Compound  Space group  Case  expt.  Theory  Remark  Result
Ba$_3$MoO$_6$  P2$_1$/c, No. 14  -  -  r²SCANh  -  calculated least direct gap 3.49 eV; calculated band gap with spin-orbit coupling 3.36 eV; density 5.98 g/cm³; energy above competing phases 24 meV/atom
BaSrGeSi3  Pnma  (001) surface  -  r²SCAN  -  surface energy 0.50 J/m²
Sc$_4$Ti$_9$C$_{11}$  C2/m, No. 12  -  -  r²SCAN  -  formation energy -0.86 eV per atom
NaCuTe  P63/mmc  -  -  r²SCAN+rVV10  -  density 5.09 g/cm³; energy above competing phases 23 meV/atom; cohesive energy 3.16 eV/atom
(H$_3$O)$_2$SnCl$_6$·8H$_2$O  P2$_1$/c, No. 14  -  volume = 11.61 Å³/atom (diffraction)  r²SCAN+rVV10  -  volume 11.0 Å³ per atom
Zn10PdO12  C2/m  -  -  HSE  -  calculated band gap with spin-orbit coupling 2.97 eV; density 6.73 g/cm³; energy above competing phases 117 meV/atom
MnTa$_3$N$_4$  Cmcm, No. 63  -  -  r²SCAN+rVV10  -  volume 10.5 Å³ per atom
Na3Bi2O6  P2/c  -  -  r²SCANh  -  calculated band gap 1.13 eV
Zr$_{37}$N$_{38}$  R$\bar{3}$, No. 148  -  -  r²SCAN  -  formation energy -1.94 eV per atom
Ca$_4$NiHf$_3$O$_{12}$  P$\bar{1}$, No. 2  -  -  r²SCAN  -  density 6.53 g/cm³; energy above competing phases 48 meV/atom; cohesive energy 6.48 eV/atom
Zr$_3$Si(210) surface  P4$_2$/n, No. 86  -  -  r²SCAN  -  work function 3.61 eV
BiSbO$_2$S  P2$_1$/m, No. 11  -  -  r²SCAN+D4  -  shear modulus 16 GPa; Young's modulus 41 GPa
Sr$_6$MgHf(BO$_3$)$_6$  R$\bar{3}$, No. 148  -  -  HSE  -  calculated least direct gap 6.84 eV; density 4.61 g/cm³; energy above competing phases -3 meV/atom
NaRh$_3$O$_6$  C2/m, No. 12  -  -  r²SCAN  -  shear modulus 32 GPa; Young's modulus 81 GPa
KGa$_2$AsS$_2$  P$\bar{4}$m2, No. 115  -  -  r²SCAN+rVV10  -  calculated band gap 1.43 eV
ZrTiTaW2C5  P3m1  dilute Cu solute  -  r²SCAN  -  heat of solution of Cu 2.33 eV; heat of solution of Cu at saturation 2.33 eV; change of volume by one atom of Cu -1.2 Å³; excess of the heat at saturation over that from the element 0.00 eV
Mn$_3$Al$_2$Te$_6$  P$\bar{3}$1c, No. 163  -  -  r²SCAN  -  shear modulus 15 GPa; Young's modulus 40 GPa
Ca$_5$Mg$_4$N$_6$  C2/m, No. 12  -  -  r²SCAN  -  density 2.95 g/cm³; energy above competing phases 60 meV/atom; cohesive energy 3.98 eV/atom
VWO$_5$  Pnma, No. 62  -  -  r²SCAN  -  density 5.61 g/cm³; energy above competing phases 83 meV/atom; cohesive energy 6.20 eV/atom
Gd$_{12}$Al$_{16}$Si$_3$O$_{48}$  R3, No. 146  -  -  r²SCAN  the magnetic order is undecided  largest atomic moment 6.87 μB; magnetisation 0.18 T; lead of parallel spins over the best other order -1 meV per magnetic atom
V$_2$WCo$_3$GaGe$_2$  Imm2, No. 44  -  -  r²SCAN  -  density 8.94 g/cm³; energy above competing phases 61 meV/atom; cohesive energy 4.91 eV/atom
Sc$_2$TaRe$_3$  R$\bar{3}$m, No. 166  -  -  r²SCAN  -  formation energy -0.32 eV per atom
SrAg2O2  I41/amd  -  -  r²SCAN  -  magnetic moment 0.00 μB per atom
InSnTe$_2$  R$\bar{3}$m, No. 166  -  -  r²SCAN+rVV10  -  volume 30.6 Å³ per atom
NaLaTa$_2$O$_7$  Cmc2$_1$, No. 36  -  -  HSE  -  calculated least direct gap 4.84 eV
AgCuO2  R-3m  neutral O vacancy, O-rich  -  r²SCAN  -  formation energy 1.75 eV
Ti$_3$Ta$_2$Re$_4$Pd  P4/mmm, No. 123  -  -  r²SCAN  -  volume 15.6 Å³ per atom
CoTaTe$_2$  P2$_1$/c, No. 14  -  -  r²SCAN  -  largest atomic moment 1.11 μB; magnetisation 0.00 T; size of the spin polarisation at Fermi level 0.00 %; lead of parallel spins over the best other order -29 meV per magnetic atom
LaY$_3$Se$_4$  P6$_3$/mmc, No. 194  -  -  HSE  -  calculated band gap 0.00 eV
Be$_5$TiN$_4$  Pmmn, No. 59  -  -  r²SCAN  -  calculated band gap 0.92 eV
RbAc$_5$P$_4$Te$_2$(01$\bar{1}$3) surface  P$\bar{3}$m1, No. 164  -  -  r²SCAN  -  surface energy 0.56 J/m²
Nb7ReB8O32  I-42m  -  -  r²SCANh  -  calculated band gap 1.67 eV